First-principles data

| crystal | space group | case | theory | calculated VBM–CBM gap [eV] | measured |
|---|---|---|---|---|---|
| rhombohedral titanium(IV) selenide | R-3m | - | LDA | 0.00 | TiSe2 (1T, normal state (1x1x1), P-3m1): band gap 0.08 eV (300 K, ARPES) |
| monoclinic Hf3Ti2S4Se6 | Cm | atomically thin sheet, 2L | r2SCAN+D3(BJ) | 0.35 | - |
| orthorhombic ZnHgS2 | Pmc21 | - | HSE12s | 1.73 | - |
| half-Heusler LiMgBi | F-43m | - | DD-r2SCANH | 1.39 | band gap 0.4 eV (antifluorite type) |
| trigonal Cd3HgTe4 | P3m1 | (11-20) surface, film 9.2 angstroms in thickness | HSE06 | 2.08 | Cd0.75Hg0.25Te (alloy, F-43m): optical gap 1.03 eV (film, electrodeposited, annealed at 300 C, optical absorption) |
| hexagonal TaVB4 | P6/mmm | - | LDA | 0.00 | - |
| monoclinic Sc2CoSiGe | C2/m | - | GAM | 0.00 | - |
| rhombohedral SrMg2Ag2Sn2 | R-3m | (10-10) surface, film 4.1 angstroms in thickness | LDA | 0.00 | - |
| monoclinic MgHg3STe3 | Cm | - | HSE06 | 0.41 | - |
| Au2InSn | - | (100)-oriented film, ~8 Å slab cut parallel to {11-20} of the hexagonal parent structure, with Ag occupying the outermost In sites | r2SCAN | 0.00 | - |
| MnPtAl | P63/mmc | (11-20) surface, 8.6 Å film | r2SCAN | 0.00 | - |
| rhombohedral zinc monoselenide | R3m | (11-20) surface, film 4.0 angstroms in thickness | HSEsol | 3.61 | bulk ZnSe (F-43m): band gap 2.6 eV (300 K) |
| CuGa2Te4 | - | (101)-oriented film, film thickness ~10 Å, plane indexed on the ordered lattice, Se replacing the outermost Te atoms | v2-sregTM | 0.00 | - |
| tetragonal Ti3Pt5 | P4/mmm | - | r2SCAN+SOC | 0.00 | - |
| tetragonal Pd7AlGe2 | I4/mmm | - | HSE06 | 0.00 | - |
| cubic SrAuBi | F-43m | (110) surface, film 5.0 angstroms in thickness | HSE06 | 0.42 | - |